Calculated properties

At the PBE0@PBE level, W2S3Se (space group P3m1) shows a calculated VBM–CBM gap of 2.04 eV. As measured, AgF2 (Pbca) has a formation enthalpy of -354 kJ/mol (298.15 K). At the PBE+D3(BJ) level, AgF₂ (space group P2₁/c) shows a heat of formation of -1.09 eV atom⁻¹. Measurements on unstrained Ge2N2O (Cmc21) find a volume of 13.68 Å³/atom (diffraction). At the CHGNet 0.3.0 (machine-learned potential) level, Ge2N2O (space group Cc) (+0.5% uniaxial strain along [010]) shows a mean atomic volume of 13.7 Å³/atom. At the DFT (r2SCAN) level, Pb₃Sn₂ZnS₆ (space group P4mm) (at 1 GPa) shows a change in cell volume of -2.166 %. At the DFT-PBEsol level, a sheet of SnZnSSe (remark: doubtful) shows an ionization potential of 4.90 eV. According to DFT-PBE, TaTi₂VSi₄ (space group Pmmm) has a DOS within ~0.2 eV of E_F of 0.546 states/eV per atom. At the MACE-MPA-0 (machine-learned potential) level, Ta₅Nb₂Ru₇ (space group P4/mmm) (+4.5% biaxial strain in the (001) plane) shows a ΔE vs. the undeformed cell of 34.23 meV atom⁻¹ and a half-trace of the in-plane stress tensor (compression negative) of 2.656 GPa. At the MACE-MPA-0 (machine-learned potential) level, TaSi (space group Cmmm) shows a mean atomic volume of 15.5 Å³/atom.